Calculated properties

copper hydride (CuH) [P63mc, No. 186]
functional: PBE0
theoretical minimum direct band gap: 3.09 eV

CdSc2S4 [Fd-3m], on the r2SCAN structure
functional: G0W0@r2SCAN
theoretical band gap: 2.46 eV
observed: optical gap = 2.3 eV (spinel, optical absorption)

tetragonal rubidium dihydrogen phosphate
functional: DFT (r2SCAN)
atomic volume: 13.0 Å^3/atom
observed: RbH2PO4 (Fdd2): volume = 13.04 Å³/atom (diffraction)

zirconium tin carbide MAX phase [P63/mmc, No. 194]
functional: DFT (r2SCAN)
atomic volume: 18.1 Å^3/atom

boron subphosphide (B6P) [R-3m, No. 166]
functional: r2SCANh
formation enthalpy: -0.33 eV per atom
observed: formation enthalpy = -129.7 kJ/mol (298 K, from white phosphorus; uncertainty up to 25 kcal/mol; assumed Debye temperature used, vapour equilibrium)

orthorhombic cesium lead bromide [Pnma, No. 62]
functional: DFT (LDA)
remark: it relaxed far from the starting structure
static dielectric constant ε0: 16.0
observed: static permittivity = 20.5 (MHz dielectric measurement)

rhombohedral silver tantalate [R3c, No. 161], on the r2SCAN structure
functional: DD-RSH-CAM with spin-orbit coupling
theoretical minimum direct band gap: 4.28 eV

alpha-Sn [Fd-3m]
functional: BLYP
length of lattice vector a: 6.810 angstrom
observed: a = 6.489 Å (α)